Task: estimate the HSE result for Rb2WBr6 in C2/m.
Answer: sizes of the largest moments within atomic spheres (W) 1.33 μB

Q: What does HSE give for Li7Nb8O24 in P1?
A: The sizes of the largest moments within atomic spheres (O) is 0.72 μB.

Q: What does HSE give for TlAcFe2O6 in Imm2?
A: The sizes of the largest moments within atomic spheres (Fe) is 3.94 μB.

Task: estimate the HSE result for Cs4CaMn3Cl12 in Im-3m.
Answer: sizes of the largest moments within atomic spheres (Mn) 4.46 μB

Task: estimate the HSE result for KO2 (potassium dioxide) in Immm.
Answer: sizes of the largest moments within atomic spheres (O) 0.32 μB

Q: What does HSE give for (NH4)2CrF5·6H2O in P-3c1?
A: The sizes of the largest moments within atomic spheres (Cr) is 2.49 μB.

Task: estimate the HSE result for Bi4CoFe3O12 in P1.
Answer: sizes of the largest moments within atomic spheres (Fe) 3.81 μB, sizes of the largest moments within atomic spheres (Co) 2.82 μB and sizes of the largest moments within atomic spheres (O) 0.36 μB

Task: estimate the HSE result for LuFe2O4 in Pm.
Answer: sizes of the largest moments within atomic spheres (Fe) 3.86 μB and sizes of the largest moments within atomic spheres (O) 0.12 μB

Q: What does HSE give for SrFeCmHfO6 in F-43m?
A: The sizes of the largest moments within atomic spheres (Cm) is 6.80 μB and the sizes of the largest moments within atomic spheres (Fe) is 4.03 μB.

Experimentally, Cu2GeO4 (I41/amd) has an ordered moment of 0.89 μB (for Cu, 2 K, neutron powder diffraction).
Task: estimate the HSE result for tetragonal spinel Cu2GeO4.
Answer: sizes of the largest moments within atomic spheres (Cu) 0.75 μB and sizes of the largest moments within atomic spheres (O) 0.10 μB

When BiFeO3 (R3c) is measured, the ordered moment is 3.7 μB (perovskite, for Fe, neutron diffraction).
Task: estimate the HSE result for R-phase BFO.
Answer: sizes of the largest moments within atomic spheres (Fe) 3.95 μB

Q: What does HSE give for KZnVCl6 in C2/c?
A: The sizes of the largest moments within atomic spheres (V) is 1.75 μB.